Calculated properties

At the r²SCAN level, Zn6VO4(PO4)3 (space group P1) shows a r2SCAN high-frequency relative permittivity of 2.95.
According to the study of adsorption in BEEF-vdW (on RPBE's structures), the (201) surface of Th2Au2Cd (space group P4/mbm) has a BEEF-vdW error estimate for E_ads(H) of 0.12 eV, a standard deviation σ_BEEF of the binding energy of adsorbed CO of 0.28 eV and a BEEF-vdW ensemble spread of the difference between the H* and CO* binding energies of 0.20 eV.
According to r²SCAN, the (1 0 0) surface plane of SrMgP2O7 (space group P2_1/c) has an ionisation energy of 5.62 eV.
According to r²SCAN, the (1 0 8) surface plane of Ti3Ir3Al2 (space group P4/mmm) has a surface energy γ of 2.01 J/m2.
At the r²SCAN level, the (0 0 1) surface plane of Sr4Zn3Ga (space group Pmm2) shows a surface energy γ of 0.39 J/m2.
According to r²SCAN, the (0 1 0) surface plane of Cu2ZnTiSe4 (space group Pmn2_1) has a surface energy γ of 0.21 J/m2.
According to r²SCAN, the (0 1 2) surface plane of Ni3PtGe4 (space group P2_1/m) (remark: on (012), O next to Ge, H to Ni and Pt) has a DFT-r2SCAN energy of side-by-side H2O dissociation products of -0.64 eV.
At the r2SCAN+rVV10 level, AgSn2Se3 (space group Immm) shows a K_0 of 65 GPa.
At the GGA-PBEsol level, Ti4Co4Ge7 (space group I4/mmm) shows a K_0 of 175 GPa.
At the r²SCAN level, the (0 1 0) surface plane of Y8P3S4 (space group C2/m) (remark: on the Y4PS2 side of (010), with the saddle 0.10 eV below the gas) shows a r2SCAN E_act for surface dissociation of NH3 (gas-phase initial state) of 0.00 eV.
At the r2SCANh level, KAg7Al8O16 (space group P1) shows a net spin moment of 0.00 μB/atom.
According to r²SCAN, Nd5Co2O12 (space group C2/m) (remark: 4f moments left out; the magnetic order is undecided) has a largest site-resolved magnetic moment of 1.05 Bohr magnetons, a magnetization of 0.13 T, an unsigned degree of spin polarisation at E_F of 100 % and an E(lowest non-FM order) − E(FM) of 0.0 meV per magnetic atom.
According to r2SCAN+rVV10, CoCr3Te8 (space group C2/m) has a formation enthalpy of -0.29 eV atom⁻¹.
According to r2SCAN+rVV10, IrTeI (space group Pmmn) has a ρ of 8.66 g/cm3, a crystal binding energy relative to isolated atoms of 4.07 eV atom⁻¹ and a density of states at the Fermi level of 0.129 per eV per atom.
According to r²SCAN, La6Rh3Pt (space group P2_1/m) has a K_0 of 50 GPa.
According to r²SCAN, Fe3NiSi (space group C2/m) has a ρ of 7.50 g/cm3, a decomposition energy ΔE_d (compound minus competing phases) of 29 meV atom⁻¹, a crystal binding energy relative to isolated atoms of 4.89 eV atom⁻¹ and a density of states at the Fermi level of 0.47 per eV per atom.
According to G₀W₀@r2SCAN, orthorhombic CaBi2Ta2O9 (against: CdTe) has a calculated E_g (G0W0) of 4.68 eV.
According to r2SCAN+U, the (0 1 -1) surface plane of Y16WMo15O48 (space group P-1) has a surface energy γ of 1.66 J/m2.
At the r²SCAN level, La2Bi2Ti3O12 (space group Aea2) shows a net spin moment of 0.00 μB/atom.
At the r²SCAN level, the (110) surface of K4(CO3)2·3H2O (space group C2/c) shows a surface energy γ of 0.33 J/m2.
According to r²SCAN, the (0 1 1) surface plane of NiAuIn (space group Imma) (remark: on (011), next to Ni) has a r2SCAN activation energy for dissociation of adsorbed H2 of 0.11 eV and a r²SCAN transition state energy for dissociative chemisorption of H2 of -0.12 eV.
At the r²SCAN level, spinel Lu2MgS4 shows an average volume per atom of 23.4 Å³ per atom. Measurements on it find a volume of 23.44 Å³/atom (diffraction).
According to r2SCAN+rVV10, BaCa2Ga2Al3 (space group P6_3/mmc) has a formation enthalpy of -0.48 eV atom⁻¹.
At the the study of a defect (r2SCAN, against HSE06's band edges) level, Ag on Cd's site in MgCdSi2P4 (space group I-4) shows an E_f(defect) at E_F = (E_V + E_C)/2 for the most favorable chemical potentials of 0.41 eV and a defect formation energy at mid-gap on the lowest-energy site under the most favorable growth conditions of 0.41 eV.